DFT results

compound & space group & theory & result & measured \\
\hline
Hf-In-Al compound Hf₉InAl₂ & P4/mmm, No. 123 & r²SCAN & Re(ε) at 633 nm -0.83; imaginary dielectric function ε2(633 nm) 30 & - \\
Zr-Co compound Zr₂Co & I4/mcm, No. 140 & r²SCAN & logarithmic derivative of the magnetic moment with respect to volume 4.95; modulus of hydrostatic compression 107 GPa & bulk modulus 100 GPa (tetragonal CuAl2-type, 303 K, high-pressure synchrotron XRD) \\
Ag-Al-Sn compound Ag₆AlSn & P4/mmm, No. 123 & r²SCAN & interband ε2 averaged over 800–2500 nm 32 & - \\
CeCo(PO₄)₂ & C2/m, No. 12 & r2SCAN+U & effective mass of holes at 12° to the c-axis 5.3 m_0; hole effective mass mh* at 12° from the (100) normal 9.9 m_0; mh* (∥ b) 22 m_0 & - \\
TaNb3Se8 & Pm & r2SCAN+rVV10 & ΔE_hull 0.0 meV/atom; cohesive energy 5.18 eV/atom; D_calc 6.74 g/cc; formation energy with SOC -0.993 eV/atom & - \\
lanthanum scandium germanide La₃ScGe₂ & Immm, No. 71 & r²SCAN & interband part of Im ε(ω) at a photon energy of 0.5 eV 38; interband part of Im ε(ω) at a photon energy of 0.75 eV 29; interband part of Im ε(ω) at a photon energy of 1 eV 22; interband part of Im ε(ω) at a photon energy of 1.25 eV 21; interband part of Im ε(ω) at a photon energy of 1.5 eV 21; interband part of Im ε(ω) at a photon energy of 2 eV 18 & - \\
Ac₂H₂SeS & P-3m1, No. 164 & r2SCAN shifted to the HSE06 gap & long-wavelength index of refraction 2.44; optical dielectric constant 5.95; index of refraction n for 589 nm light 2.56; long-wavelength Δn 0.031; Δn at 589 nm 0.032; Abbe no. 17 & - \\
calcium phosphide CaP₃ & P-1, No. 2 & r²SCAN & g(EF) 0.004 per eV per atom & - \\
titanium silver nitride Ti₃AgN & Cmcm, No. 63 & r²SCAN & Fermi-level DOS projected onto Ti 3d orbitals (per eV per Ti atom) 1.10; Fermi-level DOS projected onto Ag 4d orbitals (per eV per Ag atom) 0.13; Fermi-level DOS projected onto N 2p orbitals (per eV per N atom) 0.043 & - \\
silver magnesium tin telluride Ag₂MgSnTe₄ & I-4, No. 82 & r2SCAN+rVV10 & bulk modulus B 42 GPa & - \\
Sc-Co-Rh-Ga compound ScCoRh₂Ga₄ & R-3m, No. 166 & r²SCAN & volume per atom 15 A^3/atom & - \\
Rb₂PbTeS & P2₁/m, No. 11 & r2SCAN+rVV10 & formation enthalpy -1.0 eV/atom & - \\
MgRhIn3 & Cmcm & r²SCAN & rhodium 4d occupation number per atom 8.6; occupied Rh 4d band centre relative to EF -2.30 eV; indium 5s occupation number per atom 1.2; occupied In 5s band centre relative to EF -5.40 eV; indium 5p occupation number per atom 2.1; occupied In 5p band centre relative to EF -3.38 eV & - \\
V₃SI₇ & Cm, No. 8 & r2SCAN+U+rVV10 & mean Bader charge on vanadium atoms 1.44 e; mean Bader charge on sulfur atoms -0.98 e; mean Bader charge on iodine atoms -0.48 e & - \\
barium lanthanum indium selenide BaLa₂In₂Se₇ & Pbam, No. 55 & r2SCAN+rVV10 & elastic stiffness C11 82.7 GPa; elastic stiffness C12 31.2 GPa; elastic stiffness C13 35.5 GPa; elastic stiffness C22 82.5 GPa; elastic stiffness C23 36.9 GPa; elastic stiffness C33 105 GPa & - \\
W₄O₄(PO₄)₅ & Cc, No. 9 & HSE & calculated E_gap 1.3 eV & - \\
vanadium arsenide VAs₂ & C2/m, No. 12 & r²SCAN & interband part of Im ε(ω) at a photon energy of 3 eV 25; interband part of Im ε(ω) at a photon energy of 5 eV 16 & - \\
Ba2Zn2In & Cmmm & r²SCAN & Re(ε) at 633 nm -8.1; imaginary dielectric function ε2(633 nm) 13 & - \\
Ca4IrO6 & R-3c & r²SCAN & ratio of bulk to shear moduli (K/G) 2.58; longitudinal wave velocity 5.88 km s⁻¹; sound velocity vT (shear mode) 2.97 km s⁻¹; average acoustic velocity 3.33 km s⁻¹; ΘD 425 K; minimum phonon thermal conductivity 1.2 W/mK & - \\
BaSrCuGe₂Si & Fmmm, No. 69 & r²SCAN & 400–700 nm absorption cross section per volume of a sphere in water in the small-particle limit 12 μm²/μm³; 700–1350 nm absorption cross section per volume of a sphere in water in the small-particle limit 4.9 μm²/μm³ & - \\
palladium titanium sulfide PdTi₆S₁₂ & C2/m, No. 12 & r²SCAN & mean Bader charge on palladium atoms 0.42 e; mean Bader charge on titanium atoms 1.83 e; mean Bader charge on sulfur atoms -0.95 e & - \\
hafnium zirconium tin carbide Hf₃ZrSn₂C₂ & P3m1, No. 156 & r²SCAN & occupied Sn 5p band centre relative to EF -3.31 eV; carbon 2p occupation number per atom 3.3; occupied C 2p band centre relative to EF -3.83 eV & - \\
calcium iridium carbide Ca₂IrC & P4/mmm, No. 123 & r²SCAN & iridium 5d occupation number per atom 7.9; occupied Ir 5d band centre relative to EF -2.72 eV; carbon 2p occupation number per atom 3.7; occupied C 2p band centre relative to EF -3.64 eV & - \\
AgIn(SeO₄)₂ & R-3, No. 148 & r²SCAN & calculated direct gap Eg^dir 2.51 eV & - \\
La2Pt3InSi4 & P-4m2 & r²SCAN & size of the In NMR quadrupolar coupling CQ 205 MHz; highest In NQR frequency 34.2 MHz & - \\
Sc3Ru3SiAs2 & P-62m & r²SCAN & interband part of Im ε(ω) at a photon energy of 3 eV 19; interband part of Im ε(ω) at a photon energy of 5 eV 8.3 & - \\
rhodium indium arsenide Rh₄InAs₃ & Imm2, No. 44 & r²SCAN & formation enthalpy -0.5 eV/atom & - \\
aubertite (CuAl(SO₄)₂Cl·14H₂O) & - & r2SCAN+rVV10 & elastic stiffness C44 13.2 GPa; elastic stiffness C55 7.5 GPa; elastic stiffness C66 14.0 GPa; elastic stiffness C14 0.3 GPa; elastic stiffness C15 0.4 GPa; elastic stiffness C16 0.3 GPa & - \\
KVO(SO₄)₂ & P2₁2₁2₁, No. 19 & r²SCAN & dNN(S–O) 1.43 angstrom; dNN(V–O) 1.55 angstrom; dNN(K–O) 2.64 angstrom & - \\
Rh-Pd-In compound RhPd₁₄In & Amm2, No. 38 & r²SCAN & spontaneous magnetization 0.25 T; spin polarisation at the Fermi level -60 % & - \\
La-Fe-Sn compound LaFeSn & P4/nmm, No. 129 & r²SCAN & logarithmic derivative of the magnetic moment with respect to volume 0.40; modulus of hydrostatic compression 60.9 GPa & - \\
indium titanium sulfide InTiS₂ & C2/m, No. 12 & r²SCAN & Fermi-level DOS projected onto In 5s orbitals (per eV per In atom) 0.095; Fermi-level DOS projected onto In 5p orbitals (per eV per In atom) 0.39; Fermi-level DOS projected onto Ti 3d orbitals (per eV per Ti atom) 1.25; Fermi-level DOS projected onto S 3p orbitals (per eV per S atom) 0.11 & - \\